Calculated properties

With DFT-r2SCAN, we obtain for half-Heusler TiNiSn an atomic volume of 17 Å³ per atom. Measurements on it find a volume of 17.47 Å³/atom (diffraction).
With SCAN, we obtain for NaCl-type CaSe an atomic volume of 26 Å³ per atom.
With DFT-PBEsol, we obtain for rock-salt LaSe (biaxially strained by +1.5% in the (001) plane) an atomic volume of 28 Å³ per atom. When unstrained LaSe (Fm-3m) is measured, the volume is 27.65 Å³/atom (diffraction).
Calculations on IrPtNiAl3 (space group P4mm, no. 99) with DFT-r2SCAN yield an atomic volume of 13 Å³ per atom.
With DFT-PBEsol, we obtain for Cr (space group Im-3m) an elastic modulus C44 of 101.4 GPa, a Poisson's ratio (Hill) of 0.301, a polycrystalline longitudinal sound velocity of 7.677 km s⁻¹, a vt (polycrystal) of 4.093 km s⁻¹ and a Debye temperature from elastic constants of 609.9 K. In the lab, it shows a C44 of 100.8 GPa (bcc, single crystal, 298 K, adiabatic), a Poisson's ratio of 0.21 (293 K), a longitudinal speed of sound of 6.65 km/s (polycrystal, 293 K), a transverse speed of sound of 3980 m/s (A2 (bcc), 323 K) and a Debye temperature of 630 K (bcc).
Calculations on β-cristobalite SiO2 (space group I-42d, no. 122) (biaxially strained by +2.25% in the (001) plane) with GW (G0W0 from PBE) yield a calculated band gap of 8.9 eV. In experiments on unstrained SiO2 (quartz, P3121), the band gap is 9.0 eV (approximate).
With PET-MAD-S 1.6 (machine-learned potential), we obtain for LaIn3 (space group Pm-3m, no. 221) an atomic volume of 27 Å³ per atom.
With DFT-PBEsol, we obtain for In (space group R-3m, no. 166) a calculated density of 7.328 g/cc, a mean nearest-neighbor separation of 3.159 Å, a length of lattice vector a of 3.528 Å, a unit-cell parameter c of 7.243 Å and an avg. NN distance at the In site (6 neighbors) of 3.159 Å. Experimentally, In (A6, I4/mmm) has a density of 7.31 g/cm³ (298 K).
With DFT-PBE, we obtain for bcc Ba a DOS near EF (about ±0.4 eV) of 1.482 states/eV per atom.
Calculations on cubic BAs (space group F-43m) (+1.6% biaxial strain in the (111) plane) with DFT-PBEsol yield a Poisson's ratio (Hill) of 0.128, a polycrystalline longitudinal sound velocity of 7.531 km s⁻¹, a vt (polycrystal) of 4.921 km s⁻¹ and a Debye temperature from elastic constants of 667.1 K. Experiment gives unstrained BAs (cubic, F-43m) a Poisson's ratio of 0.22. Experiment gives unstrained BAs (zincblende, F-43m) a Debye temperature of 800 K.
Calculations on B3 ZnO with PET-OMat-S (machine-learned potential) yield an atomic volume of 12 Å³ per atom. In experiments on ZnO (P63mc), the volume is 11.80 Å³/atom (diffraction).
With PBEsol on HSE06 bands with spin–orbit coupling, we obtain for InGaN2 (space group R-3m, no. 166) (biaxially strained by -3% in the (0001) plane) (remark: doubtful) an out-of-plane hole mobility at room temperature (normal to the strain plane) of 33.30 cm²/Vs.
Calculations on ScAg2 (space group I4/mmm, no. 139) (in the ScCu2 lattice) with DFT (LDA) yield a DOS near EF (about ±0.2 eV) of 0.313 states/eV per atom and an average Fermi velocity of 5.725 10⁵ m/s.
Calculations on InAl2SbAs2 (space group I-4m2) with PET-OMAD-S (machine-learned potential) yield an elastic modulus C44 of 37.85 GPa, a Poisson's ratio (Hill) of 0.282, a Vickers hardness predicted by an empirical model of 4.367 GPa, a polycrystalline longitudinal sound velocity of 4.559 km s⁻¹, a vt (polycrystal) of 2.514 km s⁻¹ and a Debye temperature from elastic constants of 279.3 K.
Calculations on Ti2CS (space group P63/mmc) (+1% biaxial strain in the (0001) plane) with DFT-r2SCAN yield a DOS near EF (about ±0.2 eV) of 0.271 states/eV per atom, a strain energy per atom of 3.098 meV/atom and a ⟨σ∥⟩ (tension positive) of 3.853 GPa.
With HSE03, we obtain for CdTe (at a pressure of 3 GPa) a calculated band gap of 1.5 eV. Experiment gives CdTe (cubic, F-43m) at ambient pressure a band gap of 1.44 eV (direct).
Calculations on GaSb (biaxially strained by -0.75% in the (110) plane) with PET-OMAD-S (machine-learned potential) yield an atomic volume of 28 Å³ per atom.
With DFT-r2SCAN, we obtain for CuAl2 (space group Fm-3m) (on the lattice of AuAl2) a DOS near EF (about ±0.2 eV) of 0.296 states/eV per atom, an average Fermi velocity of 11.40 10⁵ m/s, a Drude plasma energy ħω_p averaged over directions of 7.754 eV and an orientationally averaged ρλ figure of merit of 10.05 10⁻¹⁶ Ω m².
With DFT-PBE, we obtain for wurtzite MgSe (space group P63mc, no. 186) an energy difference ΔE vs. the rock salt (B1) structure of -20.48 meV/atom.
With vdW-DF-C09, we obtain for CdAg2S2 (space group P-3m1, no. 164) a B0 of 90 GPa.
Calculations on In2PN (space group P-4m2, no. 115) with DFT (LDA) yield an atomic volume of 19 Å³ per atom.
With DFT-PBE, we obtain for HfTaN2 (space group P-6m2) a DOS near EF (about ±0.2 eV) of 0.331 states/eV per atom and an average Fermi velocity of 4.841 10⁵ m/s.
Calculations on WRuN (space group P4/nmm, no. 129) with PET-OMAD-S (machine-learned potential) yield a Hill-averaged shear modulus GH of 132.8 GPa, a Hill Young's modulus EH of 350.7 GPa, an elastic modulus C11 of 644.0 GPa, an elastic modulus C12 of 216.5 GPa, an elastic modulus C13 of 189.8 GPa and an elastic modulus C33 of 485.4 GPa.
Calculations on Mg2Si (space group Fm-3m) (+1.2% uniaxial strain along [111]) with DFT-r2SCAN yield an atomic volume of 21 Å³ per atom. Measurements on unstrained Mg2Si (Fm-3m) find a volume of 21.34 Å³/atom (diffraction).